Computed values

When cubic SnPtGe (F-43m) is calculated with SCAN+rVV10, the N(E) within ~0.4 eV of EF is 0.385 states/eV per atom.
We ran HISS on Sn_Pb (site 1 of 2) in orthorhombic lead(II,IV) oxide (Pb3O4) (Pbam) (1 out of 12) and found that its theoretical largest eigenvalue gap in the neighborhood of the Fermi level is 2.401 eV and its theoretical electronic gap between occupied and empty levels is 2.401 eV. As measured, undoped Pb3O4 (P42/mbc) has a band gap of 2.1 eV (powder, optical).
We ran PBEsol on I substituting for Te in CdHg3Se3Te (R3m) (1 in 4) and found that its theoretical electronic gap between occupied and empty levels is 0.000 eV.
We ran HSE06 on neutral Li_i in tetragonal Ga3Al2N2P3 (I-4m2) (periodic cell with 50 atoms) and found that its theoretical largest eigenvalue gap in the neighborhood of the Fermi level is 0.611 eV and its theoretical electronic gap between occupied and empty levels is 0.000 eV.
When Cd_In in tetragonal Pd2ZnIn (P4/mmm) (1 out of 8) is calculated with HSE06, the substitution energy is 0.1 eV.
We ran PBEsol on the (001) facet of tetragonal Ni8Al (I4/mmm) (d_slab = 5.2 Å) and found that its γ_surf is 2.6 J/m².
When Fe_Pt in 1T-platinum disulfide (P-3m1) (1 out of 9) is calculated with PBEsol+SOC (remark: doubtful: the moment doesn't fit the electron count, so bands are partly filled on this k-mesh), the theoretical largest eigenvalue gap in the neighborhood of the Fermi level is 0.262 eV and the theoretical electronic gap between occupied and empty levels is 0.000 eV. Experiment gives undoped PtS2 (P-3m1) a band gap of 0.95 eV.
When the (110) facet of tetragonal VAu3 (P4/nmm) (d_slab = 11.0 Å) is calculated with HSE06 (remark: doubtful: it includes the strain energy of another functional's geometry), the γ_surf is 1.2 J/m².
We ran HSE06 on monoclinic lead hafnate (PbHfO3) (C2/m) and found that its theoretical direct band gap is 3.852 eV. Measurements on PbHfO3 (perovskite, Pbam) find a band gap of 3.4 eV (optical measurement).
When the (0001) facet of rhombohedral cobalt(II) titanate (CoTiO3) (R-3) (d_slab = 9.2 Å) is calculated with r²SCAN, the N(E) within ~0.2 eV of EF is 0.461 states/eV per atom, the spin polarization around the Fermi energy is -100 % and the max. atomic spin moment ms is 2.655 μ_B.
When monoclinic ordered Mg0.5Cd0.5Te0.5Se0.5 (Cc) is calculated with r²SCAN, the atomic volume is 31 A^3/atom.
When neutral Rh_Pd in cubic RhPd3 (Pm-3m) (periodic cell with 32 atoms) is calculated with PBEsol, the N(E) within ~0.4 eV of EF is 1.648 states/eV per atom.
We ran MACE-MPA-0 (machine-learned potential) on neutral H_i in tetragonal Ti2IrGe2 (P4/mnc) (40-atom supercell, referenced to the pure elements) and found that its E_f is 0.0 eV.
When tetragonal YPdAs (P4/nmm) is calculated with LDA, the N(E) within ~0.4 eV of EF is 0.159 states/eV per atom.
When tetragonal Pt2AuCu5 (I4/mmm) is calculated with r²SCAN, the a is 5.465 Å and the unit-cell parameter c is 7.128 Å.
We ran HSE12s on the (100) facet of monoclinic thallium hexafluoroantimonate (TlSbF6) (C2/m) (d_slab = 7.6 Å) and found that its theoretical direct band gap is 5.961 eV.
When neutral v_F in trigonal SrVZnF6 (P312) (27-atom supercell, referenced to the pure elements) is calculated with SOGGA (remark: doubtful: it includes the strain energy of another functional's geometry), the E_f is 4.5 eV.
We ran PBEsol on NpPd2Si2 (I4/mmm) (remark: not the ground state) and found that its N(E) within ~0.4 eV of EF is 1.648 states/eV per atom, its spin polarization around the Fermi energy is 61.50 % and its max. atomic spin moment ms is 3.420 μ_B.
When W_Nb in tetragonal SrNbIr (P4/nmm) (1 out of 8) is calculated with OFR2 (remark: doubtful: it includes the strain energy of another functional's geometry), the substitution energy is 0.9 eV.
When the (110) facet of cubic Fr2NaAsBr6 (Fm-3m) (d_slab = 7.8 Å) is calculated with r²SCAN, the EA is 3.1 eV.
When Ta2RuAl3 (P63/mmc) is calculated with BEEF-vdW (remark: doubtful: it includes the strain energy of another functional's geometry), the E_f is -0.4 eV atom⁻¹.
When the (010) facet of orthorhombic AuAg4In (Cmmm) (d_slab = 12.5 Å) is calculated with HSE12, the theoretical bandgap is 0.0 eV.
We ran PBEsol on the (10-10) facet of hexagonal Nb2IrCo3 (P6_3/mmc) (d_slab = 4.1 Å) and found that its γ_surf is 2.9 J/m².
We ran LAK on the (010) facet of orthorhombic YScInN3 (Pmmn) (d_slab = 11.8 Å) (remark: doubtful: it includes the strain energy of another functional's geometry) and found that its γ_surf is 0.9 J/m².